K2AlF5·H2O (Cmcm): theory against experiment

### Volume
| source | value | notes |
|---|---|---|
| r2SCAN | 12.3 Å³/atom | calculated |
| experiment | 12.71 Å³/atom | diffraction |